[GGA-PBE] orthorhombic ordered Sc₀.₅Al₀.₅N [Pna2₁] (remark: doubtful: it includes the strain energy of another functional's geometry): heat of formation = -1.5 eV per atom
[r²SCAN+D3(BJ)+SOC] trigonal SnZrNb₂S₈ [P3m1], -0.8% biaxial strain in the (0001) plane: density of electronic states g(E) within roughly 0.4 eV on either side of the Fermi level = 0.320 states/eV per atom
[HSE06@PBE] 2H-tungsten diselenide [P6₃/mmc], +1.2% biaxial strain in the (0001) plane: theoretical VBM–CBM gap = 1.2 eV; vs experiment: unstrained WSe2 (P63/mmc): band gap = 1.23 eV
[GGA-PBEsol] Ge3N4 [I-43d]: lowest zone-centre optic mode frequency (negative when imaginary) = 143.8 cm⁻¹, mean high-frequency relative permittivity = 5.768, long-wavelength index of refraction (isotropic average) = 2.402, extraordinary minus ordinary refractive index = 0.000; vs experiment: Ge3N4 (Fd-3m): refractive index = 2.4 (Brillouin scattering combined with laser ultrasonics)
[r²SCAN] Fe2CrO4 [Imma]: net spin moment = 0.4 μB per atom; vs experiment: Fe2CrO4 (spinel, Fd-3m): saturation moment per atom = 0.292 μB (10 K)
[GGA-PBEsol] cubic Pt₇Au [Fm-3m]: density of electronic states g(E) within roughly 0.2 eV on either side of the Fermi level = 1.504 states/eV per atom
[DFT-LDA] tetragonal Ag₂ZnGeS₄ [I-4], -1.5% biaxial strain in the (001) plane: energy relative to the unstrained structure = 2.253 meV/atom, average in-plane normal stress (+ tensile, − compressive) = -1.117 GPa
[PBEsol+D3(BJ)] trigonal Cd₆SSe₃Te₂ [P3m1] (remark: doubtful: it includes the strain energy of another functional's geometry): heat of formation = -0.4 eV per atom
[GGA-PBE] wurtzite boron nitride, +1.5% biaxial strain in the (0001) plane: lowest zone-centre optic mode frequency (negative when imaginary) = 469.8 cm⁻¹, mean high-frequency relative permittivity = 4.645; vs experiment: unstrained BN (F-43m): electronic permittivity = 4.46
[GGA-PBEsol] orthorhombic ordered Hf₀.₅Ti₀.₅Si [Pmc2₁] (remark: doubtful): total DOS at the Fermi energy = 0.255 states/eV per atom
[PBE+D3(BJ)] hexagonal NbMoS₄ [P-6m2], +1.5% uniaxial strain along [11-20]: length of lattice vector a = 3.225 Å, lattice constant c = 11.93 Å, theoretical density = 4.852 g/cc, average nearest-neighbor distance = 2.428 Å, min. Nb–1NN distance = 2.445 Å, d_max from Nb to its first coordination shell = 2.455 Å
[PBE+D3] trigonal BaSi2 [P-3m1], +4.5% shear strain between [11-20] and [0001]: density of electronic states g(E) within roughly 0.2 eV on either side of the Fermi level = 0.270 states/eV per atom, energy relative to the unstrained structure = 7.988 meV/atom, shearing stress = 2.237 GPa
[GGA-PBE] tetragonal Ho₂MnSe₄ [I-42d] (remark: 4f levels left out): theoretical E_CBM − E_VBM over the mesh k-points only (may exceed the true Eg, taken as 0 if below 0.1 eV) = 0.81 eV
[GGA-PBE] tetragonal TiMoRu₂ [P4/mmm], +2% uniaxial strain along [001]: mean transverse normal strain = -0.702 %
[GGA-PBE] tetragonal Cs₂AuScI₆ [P4/mmm] (remark: doubtful: the k-mesh, or the interpolation on it, may be too coarse): density of electronic states g(E) within roughly 0.2 eV on either side of the Fermi level = 0.110 states/eV per atom
[MS2] monoclinic CsLuC₂O₆ [C2/c], at 20 GPa (remark: doubtful): hole effective mass (harmonic mean over directions) = 3.698 m_0
[PBE+D3(BJ)] trigonal W₃TaS₂Se₆ [P3m1]: theoretical density = 8.994 g/cc, average nearest-neighbor distance = 2.507 Å, length of lattice vector a = 3.282 Å, lattice constant c = 25.14 Å, mean Ta-site bond distance (CN = 6) = 2.566 Å
[DFT-LDA] SnSSe [C2/m], -2% uniaxial strain along [010]: energy relative to the unstrained structure = 3.223 meV/atom, longitudinal stress in uniaxial tension (+) or compression (−) = -2.216 GPa
[PBE+D3(BJ)] BiSbTe₃, atomically thin sheet: lowest zone-centre optic mode frequency (negative when imaginary) = 42.76 cm⁻¹
[GGA-PBEsol] monoclinic Ga₂HgSn [Cm]: theoretical density = 8.711 g/cc, average nearest-neighbor distance = 2.757 Å, length of lattice vector a = 6.043 Å, cell length b = 3.682 Å, lattice constant c = 8.211 Å, ∠(a, c) of the conventional cell = 106.8 degrees
[SevenNet-0 (machine-learned potential)] trigonal Ga₃P₂Sb [P3m1], on the lattice of Ga3As2Sb: elastic stiffness constant C44 = 21.14 GPa, ν (Hill average) = 0.187, polycrystalline longitudinal elastic wave velocity vl = 3.623 km s⁻¹, transverse acoustic velocity vT in polycrystalline form = 2.249 km s⁻¹, ΘD (elastic) = 250.2 K
[r²SCAN] tetragonal Bi₂LuAlO₆ [P4/mmm], on the lattice of Bi2ScAlO6: density of electronic states g(E) within roughly 0.2 eV on either side of the Fermi level = 0.108 states/eV per atom
[PBEsol0] w-aluminum nitride: theoretical VBM–CBM gap = 6.1 eV; vs experiment: band gap = 6.1 eV (wurtzite, 0 K)
[GGA-PBE] hexagonal Ni₄AlAs₃ [P-6m2], -1.5% uniaxial strain along [0001]: density of electronic states g(E) within roughly 0.2 eV on either side of the Fermi level = 0.535 states/eV per atom
[GGA-PBE] orthorhombic Li₄TiO₄ (lithium orthotitanate) [Cmcm], +1% uniaxial strain along [001], other dimensions held: average nearest-neighbor distance = 1.899 Å, min. Ti–1NN distance = 1.838 Å, d_max from Ti to its first coordination shell = 1.844 Å
[GGA-PBEsol] trigonal LiSbS₂ [P-3m1]: ΘD (elastic) = 311.3 K
[r²SCAN] PbO, sheet, -1.2% uniaxial strain in its plane, at right angles to a shortest lattice vector: hole effective mass (harmonic mean over directions) = 1.530 m_0, energy relative to the unstrained structure = 0.451 meV/atom, uniaxial stress (tension positive) = -0.235 N/m
[GGA-PBE] orthorhombic NbRu₃O₈ [Cmmm], -1% biaxial strain in the (100) plane: volume = 11 Å^3/atom
[GFN1-xTB (tight binding)] MoSSe, sheet (remark: without LO-TO splitting): highest Γ-point phonon frequency = 374 cm⁻¹
[GGA-PBEsol] cristobalite-like boron phosphate, +2.25% biaxial strain in the (001) plane: energy relative to the unstrained structure = 2.534 meV/atom, average in-plane normal stress (+ tensile, − compressive) = 1.840 GPa
[GGA-PBEsol] trigonal Na₂PdC₂ [P-3m1], +1.2% biaxial strain in the (0001) plane: length of lattice vector a = 4.512 Å, lattice constant c = 5.206 Å, theoretical density = 3.192 g/cc, average nearest-neighbor distance = 1.964 Å, min. C–1NN distance = 1.270 Å, d_max from C to its first coordination shell = 1.270 Å; vs experiment: unstrained Na2PdC2 (P-3m1): a = 4.464 Å (powder diffraction)
[WC] trigonal ordered Mg₀.₅Zn₀.₅Te [P3m1], -1% biaxial strain in the (0001) plane: theoretical lowest direct band-gap energy E_dir = 1.154 eV